DFT results

DFT-r2SCAN run on spinel MnV₂O₄ finished: volume = 10.8 Å³/atom [lab value: volume 11.04 Å³/atom (diffraction)]
MS2 run on α-NaVO3 (C2/c) finished: volume = 14.0 Å³/atom [lab value: NaVO3 (Cc): volume 13.74 Å³/atom (diffraction)]
r2SCAN+D3 run on calcium stannate (CaSnO₃) (Pnma, no. 62) finished: volume = 12.2 Å³/atom [lab value: volume 12.42 Å³/atom (diffraction)]
PBE0 run on CsCl-type ScRh finished: volume = 16.5 Å³/atom [lab value: volume 16.45 Å³/atom (diffraction)]